DFT results

When a (001) film of LuSn2 (about 8 Å thick) is calculated with vdW-DF-C09, the WF is 3.79 eV. We ran LDA on Ga substituting for In in InNbO4 (P2/c) (1 in 4) (remark: doubtful: it includes the strain energy of another functional's geometry) and found that its energy of substitution is -0.34 eV. When Hf2IrMn (P4/mmm, tetragonal) is calculated with LDA (remark: doubtful), the average DOS within approximately ±0.2 eV of the Fermi level is 0.282 states/eV per atom and the average vF is 2.655 10⁵ m/s. We ran MACE-MPA-0 (machine-learned potential) on the Hf3MoRu2(110) surface (P4/mmm, tetragonal) (9.1 Å thick film) and found that its surface formation energy is 2.14 J/m^2. We ran PBEsol on Pt substituting for W in BaWO4 (C2/c) (1 in 4) and found that its theoretical electronic gap between occupied and empty levels is 0.841 eV. We ran r2SCAN on AgF (P63/mmc, hexagonal) and found that its cell volume per atom is 14.2 Å³ per atom. Experiment gives AgF (Fm-3m) a volume of 14.89 Å³/atom (diffraction). When AgAlSe2 (P42/m) is calculated with HSE06, the theoretical direct band gap is 3.675 eV. Experimentally, AgAlSe2 (chalcopyrite, I-42d) has a band gap of 2.55 eV. We ran r²SCAN-L on Y3Pt2Ni (P21/m) and found that its average DOS within approximately ±0.4 eV of the Fermi level is 0.652 states/eV per atom.